Computed values

| Compound | Space group | System | Theory | Remark | Result | experimental value |
|---|---|---|---|---|---|---|
| tetragonal Sr2RhAg | P4/mmm | - | PBEsol+SOC | doubtful | N(E) within ~0.2 eV of E_F 0.281 states/eV per atom | - |
| BaTe | P63/mmc | - | DFT-HSE06 | - | calculated E_g 2.1 eV | - |
| rhombohedral GaSiP | R3m | - | DFT-HSE06 | - | calculated E_g 1.7 eV | - |
| CsCaSb | P4/nmm | - | DD-RSH-CAM | - | calculated smallest direct gap 2.607 eV | - |
| Sc2H2FBr3 | P3m1 | - | PET-MAD-S 1.6+D3(BJ) (machine-learned potential) | - | atomic volume 17 Å³ per atom | - |
| tetragonal ordered In0.2Ga0.8P | I-4m2 | - | DFT-r2SCAN | - | electron effective mass 0.27 m0 | - |
| trigonal CaCd2Sb2 | P-3m1 | at 2 GPa | DFT-PBEsol | without LO-TO splitting | ω_max(Γ) 176 cm-1 | - |
| trigonal Al3BP3Sb | P3m1 | at 4 GPa | DFT (LDA) | - | N(E) within ~0.2 eV of E_F 0.158 states/eV per atom | - |
| cubic ZrGe | Fm-3m | - | DFT-r2SCAN | - | atomic volume 20 Å³ per atom | - |
| Fr2MnI4Cl2 | I4/mmm | - | HISS | - | maximum atom-resolved spin moment 3.879 μB | - |
| hexagonal Hg3S2Te | P63mc | - | PET-OMAD-S (machine-learned potential) | - | formation energy from the elements -0.1 eV atom⁻¹ | - |
| Sn3Si5GeC3 | Cm | -3% biaxial strain in the (001) plane | vdW-DF2 | - | atomic volume 19 Å³ per atom | - |
| tetragonal La2Ru4ZnSi3 | P-4m2 | - | PET-OMat-S (machine-learned potential) | - | frequency of the lowest Γ-point optical mode (negative values denote imaginary frequencies) 28.58 cm-1 | - |
| rhombohedral Mg2Cd5STe6 | R3m | +2.4% biaxial strain in the (0001) plane | PET-MAD-S 1.6 (machine-learned potential) | - | elastic strain energy 7.909 meV per atom; mean in-plane stress (negative in compression) 1.512 GPa | - |
| rhombohedral SnGeSTe | R3m | +1.6% biaxial strain in the (0001) plane | DFT-PBEsol | - | strain along the (0001) plane normal -1.732 % | - |
| Y2AlInI8 | P-1 | - | DFT-HSE06 | - | calculated E_g 1.5 eV | - |
| hexagonal close-packed Zn | - | - | N12 | - | ρλ along the c-axis 7.120 10⁻¹⁶ Ω m² | - |
| bismuthinite (Bi2S3) | - | -2.4% uniaxial strain along [001] | optB88-vdW | - | atomic volume 25 Å³ per atom | unstrained Bi2S3 (Pnma): volume = 24.91 Å³/atom (diffraction) |
| tetragonal In2AlP2As | I-4m2 | at 2 GPa | DD-RSH-CAM | - | calculated smallest direct gap 1.784 eV | - |
| trigonal Cd2Sn2SSe3 | P3m1 | - | rMS-RPBEl | - | electron effective mass 0.69 m0 | - |
| monoclinic CsRbH4P2 | Pm | - | DFT-PBEsol | doubtful | directionally averaged hole effective mass (harmonic mean) 0.697 m0 | - |
| Sr4GeSe5 | I4 | on the lattice of Ca4GeSe5 | HSEsol | - | calculated E_g 2.2 eV | - |
| SrAl2O4 | C2 | +0.75% biaxial strain in the (010) plane | HSE06+BSE | - | real part of the complex refractive index at 589 nm with excitonic effects 1.758 | unstrained SrAl2O4 (P21): refractive index = 1.663 (at 589 nm, greatest principal value) |
| Ba3LaO4 | I4/mmm | - | MACE-MPA-0 (machine-learned potential) | - | atomic volume 21 Å³ per atom | - |